Computed values

* YPb₂SbO₆ (space group No. 12), under +3% shear between [001] and [010]: HSE06 hybrid DFT calculated band gap 3.38 eV
* CuCl3 (space group C2/m), -3.6% uniaxial strain along [001]: PBEsol+D3(BJ) largest spin moment on one atom 0.639 μB
* ilmenite-type magnesium metasilicate, -0.75% uniaxial deformation along [11̄00]: DFT (PBEsol) volume 8.8 Å³ per atom [observed: unstrained MgSiO3 (R-3): volume = 8.75 Å³/atom (diffraction)]
* RuGe₂ (space group No. 12), at 10 GPa: r2SCAN meta-GGA lattice constant a 8.871 Å, lattice constant b 3.019 Å, lattice constant c 7.542 Å, density 9.263 g/cm³, mean distance to the nearest neighbour 2.447 Å, shortest distance from Ru to its first shell of neighbours 2.458 Å
* ZrWB₄ (space group No. 71): RPA@PBEsol (remark: doubtful: it includes the strain energy of another functional's geometry) energy of formation -0.58 eV per atom
* Zn2Ge2P2SbAs (space group P1): mTASK (remark: doubtful) mean electron mass 0.20 electron masses
* silver aluminium selenide (AgAlSe₂) (space group No. 115), (001)-plane biaxial strain: +1.5%: PBEsol+D3(BJ) energy relative to the unstrained cell 1.794 meV/atom, mean in-plane stress, positive in tension 0.826 GPa
* γ-MoNi₃: PBEsol+DMFT largest lasting moment of a d shell in the paramagnet 0.155 μB, largest instantaneous moment of a d shell 1.789 μB, mass enhancement of the quasiparticles 1.336
* AuZn₃ (space group No. 194): HSE06 hybrid DFT energy of formation -0.18 eV per atom [observed: AuZn3 (Pm-3n): formation enthalpy = -93.8 kJ/mol (298 K)]
* orthorhombic barium fluoride (space group No. 62): DFT-LDA lowest optical phonon at the zone centre (negative if imaginary) 45.82 cm⁻¹
* Sr₂Al₃Ge (space group No. 187): revTPSS density of states within about 0.2 eV of the Fermi level 0.477 states/eV per atom
* Ti2CuGe (space group P4/mmm): DFT (PBEsol) density of states within about 0.2 eV of the Fermi level 0.996 states/eV per atom, mean Fermi velocity 2.653 10⁵ m/s